Simulation summary

1. TiWSi₄ [Cmmm, orthorhombic]: MACE-MPA-0 (machine-learned potential) shear modulus (Hill average) 145.8 GPa, Young's modulus (Hill average) 355.8 GPa, Poisson's ratio (Hill average) 0.220, longitudinal speed of sound in a polycrystal 7.572 km/s, transverse speed of sound in a polycrystal 4.535 km/s, elastic Debye temperature 628.5 K
2. SiO2 [P6222], -3.6% uniaxial strain along [1-100]: PW91 (remark: doubtful) hole mass (harmonic mean over directions) 2.322 m_e
3. SnAl2GeO6 [R3]: LDA theoretical band gap 1.4 eV
4. SnGeBi4Te8, sheet, +1.5% uniaxial strain in its plane, at right angles to a shortest lattice vector: PBE lattice constant a 4.398 Å, lattice constant b 7.778 Å, mean distance to the nearest neighbour 3.076 Å, height between the outermost atoms 11.15 Å, shortest distance from Bi to its first shell of neighbours 3.069 Å, longest distance from Bi to its first shell of neighbours 3.359 Å
5. Cd₂HgSTe₂ [Imm2, orthorhombic]: LDA theoretical band gap 0.0 eV
6. Ta3SeI7 [P63mc], at 2 GPa: PBE+D3(BJ) theoretical band gap 0.6 eV
7. HfZrN [Cmmm], +2% uniaxial strain along [010]: r2SCAN+SOC density of states within about 0.2 eV of the Fermi level 0.423 states/eV per atom, energy relative to the unstrained cell 5.668 meV/atom, uniaxial stress, positive in tension 5.687 GPa
8. WSeTe [P-6m2, hexagonal]: revPBE (remark: doubtful: it includes the strain energy of another functional's geometry) formation energy -0.2 eV per atom
9. Sr₂PdTeO₆ [I4/m, tetragonal]: PBE (remark: doubtful: it includes the strain energy of another functional's geometry) formation energy -1.6 eV per atom
10. Pb4C3Ge [P-43m], -0.75% uniaxial strain along [110]: PBE density 8.755 g/cm³, mean distance to the nearest neighbour 2.409 Å, shortest distance from Ge to its first shell of neighbours 2.609 Å, longest distance from Ge to its first shell of neighbours 2.612 Å, mean transverse strain 0.202 %
11. AgAuO [P4/mmm, tetragonal]: SevenNet-0 (machine-learned potential) formation energy 0.2 eV per atom
12. Sn₇Ge₂Si₇ [P3m1, trigonal], under 2 GPa pressure: r2SCAN volume 26 Å³ per atom
13. CuAlI₄, 2D form, biaxial in-plane strain ε = +0.5%: PBE lowest optical phonon at the zone centre (negative if imaginary) -39.08 cm⁻¹
14. thorium titanate (ThTi₂O₆) [C2/c, monoclinic], +0.5% strain applied along the [010] axis: PET-MAD-S 1.6 (machine-learned potential) volume 12 Å³ per atom; vs measured: unstrained ThTi2O6 (C2/c): volume = 12.11 Å³/atom (diffraction)
15. lithium peroxide (LiO) [P4₂/mmc, tetragonal]: r2SCAN density of states within about 0.2 eV of the Fermi level 0.364 states/eV per atom, mean Fermi velocity 4.181 10⁵ m/s
16. thortveitite-type magnesium pyrophosphate: MACE-MPA-0+D3(BJ) (machine-learned potential) volume 11 Å³ per atom; vs measured: volume = 10.69 Å³/atom (diffraction)